DFT results

DFT (PBEsol) gives neutral V(Al) in B3 AlAs (32-atom cell) (remark: doubtful: the moment doesn't fit the electron count, so bands are partly filled on this k-mesh) a net spin magnetisation per cell of 1.673 μB and a largest local spin magnetic moment μ_spin of 0.117 μB.
DFT (PBE) gives the (100) surface of FeTiB₂ (Pmn2₁) (6.0 Å film) (remark: not the ground state) a net spin moment of 0.18 μB per atom.
DFT (r2SCAN) gives a neutral C interstitial in TaNbCN (P3m1) (36-atom cell, from the pure elements) a ΔEf of 0.84 eV.
DFT-LDA gives the (010) surface of NbTa₂CN₂ (Amm2) (18.5 Å film) an electronic density of states near the Fermi level (within about 0.2 eV) of 0.391 states/eV per atom.
DFT (PBE) gives Al₅Sb₃PAs (P1) (remark: doubtful) a me* of 0.34 m₀.
MACE-MPA-0 (machine-learned potential) gives neutral V(Y) in AlY₂Si₂ (C2/m) (under +1.5% of biaxial strain in the (001) plane, 35-atom cell, from the pure elements) a ΔEf of 3.15 eV.
DFT-LDA predicts that O(N) (next to 2 Nb and 4 Ta) in Nb₃TaCN₃ (Pmm2) (16.7% O) has an electronic density of states near the Fermi level (within about 0.4 eV) of 0.249 states/eV per atom.
revTPSS gives a (110)-oriented slab of BaTe (about 10 Å thick) a calculated Eg of 1.59 eV.
DFT (PBE) predicts that the (112̄0) surface of ordered Sn₀.₅Ge₀.₂₅Si₀.₂₅ (R3m) (6.5 Å film, hydrogen-capped) has a film thickness t between the outermost non-hydrogen atom centers of 4.311 Å and a closest contact distance among atoms other than hydrogen of 2.608 Å.
DFT (PBE) gives wurtzite GaP a calculated Eg of 1.29 eV. When GaP (P63mc) is measured, the band gap is 2.19 eV (nanostructure, film, 10 K, photoluminescence excitation).
DFT (PBEsol) gives neutral V(As) (next to 2 B and 2 Ga) in Al₂GaB₂As₅ (Imm2) (50-atom cell, from the pure elements) a ΔEf of 2.62 eV.
DFT-LDA predicts that Ga(Ge) in Ge₃N₄ (I4̄3d) (1 in 12) (remark: doubtful: it includes the strain energy of another functional's geometry) has an energy of substitution of 0.78 eV.
DFT (PBE) predicts that Cr₂WNbN₂ (P4mm) has an electronic density of states near the Fermi level (within about 0.2 eV) of 0.399 states/eV per atom.
DFT (PBEsol) gives the (110) surface of Ru2CoPtAl4 (P4/mmm) (6.3 Å film) a mean nearest-neighbour distance of 2.509 Å, a vertical distance between the film's topmost and bottommost nuclei of 4.374 Å and a minimum nearest-neighbour distance of 2.397 Å.
rSCAN gives Ga₅Sb₂P₂As (P1) (remark: doubtful: it includes the strain energy of another functional's geometry) an enthalpy of formation of -0.36 eV per atom.
DFT-LDA predicts that the (001) surface of MgSiO₃ perovskite (7.1 Å film) has an ionization potential (IP) of 6.98 eV.